Crystal	Symmetry	System	expt.	Method	Remark	Result
spinel nickel orthogermanate	-	ε_biax = +2% in the (001) plane	unstrained Ni2GeO4 (spinel, Fd-3m): ordered moment 2.2 μB (for Ni, neutron diffraction)	optB86b-vdW	-	maximum local spin moment 1.553 μ_B
MoV2TaO6	#146	-	-	PBEsol+SOC	doubtful	maximum local spin moment 2.007 μ_B; maximum magnitude of the site-projected orbital moment 0.047 μ_B
manganese(II) metasilicate	#51	in the unit cell of CuSiO3	-	rVV10	-	maximum local spin moment 4.162 μ_B
RhBaSiO6	#149	-	-	HSE12s	-	maximum local spin moment 1.356 μ_B
caesium hexafluoroosmate(V)	#148	uniaxially strained by -1.5% along [1-100]	-	r²SCAN0	-	maximum local spin moment 2.397 μ_B
Mn2Sr2OTe2F2	#139	in the unit cell of Sr2Mn2OSe2F2	-	r²SCAN+rVV10	-	maximum local spin moment 4.026 μ_B
MoFr2OI5	#107	-	-	LAK	not the ground state	maximum local spin moment 0.903 μ_B
ZnPdCe2O6	#148	-	-	DFT-PBEsol	-	maximum local spin moment 0.669 μ_B
CoBaSiO6	#149	in the unit cell of BaIrSiO6	-	DFT-PBEsol	-	maximum local spin moment 1.531 μ_B
ZnMnIn2F6	#225	-	-	MN12-SX	-	maximum local spin moment 4.606 μ_B
MoK2F5	#123	-	-	WC	not the ground state	maximum local spin moment 1.892 μ_B
Pt3MnO6	#65	-	-	HISS	not the ground state	maximum local spin moment 4.522 μ_B
Pd2MnO6	#162	-	-	r²SCAN+rVV10+SOC	-	maximum local spin moment 2.849 μ_B; maximum magnitude of the site-projected orbital moment 0.016 μ_B
VH4O2Cl2	#12	-	-	RS-DDH	not the ground state	maximum local spin moment 2.675 μ_B
SrFe2O6	P-31m	on the lattice of SrRu2O6	-	DFT-HSE06	-	maximum local spin moment 3.190 μ_B
VNbF6	#139	+1% uniaxial deformation along [110], cell otherwise fixed	-	DFT-HSE06	-	maximum local spin moment 2.408 μ_B; total energy per atom referenced to zero strain 1.113 meV atom⁻¹; tension-positive uniaxial stress 2.106 GPa
AlZnSm2	#65	-	-	MS1	-	maximum local spin moment 5.446 μ_B
manganous sulfide	#36	-	MnS (α, Fm-3m): ordered moment 5 μB (for Mn, low temperature, neutron diffraction)	optB88-vdW+U+SOC	-	maximum local spin moment 4.374 μ_B; maximum magnitude of the site-projected orbital moment 0.004 μ_B
SnMnTl2S4	#121	-	-	N12	-	maximum local spin moment 4.079 μ_B
vanadium(II) selenide	#194	uniaxially strained by -2% along [0001]	-	DFT-HSE06	not the ground state	maximum local spin moment 2.734 μ_B; total energy per atom referenced to zero strain 3.067 meV atom⁻¹; tension-positive uniaxial stress -2.537 GPa
RhNiF6	#148	ε_biax = -2.4% in the (0001) plane	-	MS0	-	maximum local spin moment 1.794 μ_B
manganese gallium sulfide	#164	-	-	DFT-HSE06	not the ground state	maximum local spin moment 4.526 μ_B
bismuth iron oxide	#167	-	BiFeO3 (R3c): ordered moment 3.8 μB (for Fe, approximate)	DFT-HSE06	-	maximum local spin moment 4.248 μ_B
FeHfF6	R-3m	-	-	MS-PBEl	-	maximum local spin moment 3.743 μ_B
InVSbF6	#143	-	-	DFT (LDA)	-	maximum local spin moment 2.978 μ_B
copper chromium diselenide	#160	at p = 15 GPa	-	HSE12	-	maximum local spin moment 2.999 μ_B
InMnAgTe3	#1	ε_biax = -3% in the (100) plane	-	DFT-HSE06	-	maximum local spin moment 4.442 μ_B
PuCs2Br5Cl	#8	-	-	TM	-	maximum local spin moment 4.289 μ_B
SnMnNa2Te4	#81	-	-	DFT (LDA)	-	maximum local spin moment 3.864 μ_B
WNiF6	#148	-	-	DFT (LDA)	-	maximum local spin moment 1.246 μ_B
MnVSe2	#115	-	-	HSE06+D3(BJ)	-	maximum local spin moment 3.934 μ_B
RuLaBa2O6	#148	uniaxially strained by -2% along [11-20]	unstrained RuLaBa2O6 (P-1): ordered moment 1.96 μB (powder, for Ru, neutron diffraction)	DFT-r2SCAN	not the ground state	maximum local spin moment 1.815 μ_B; total energy per atom referenced to zero strain 0.475 meV atom⁻¹; tension-positive uniaxial stress -1.126 GPa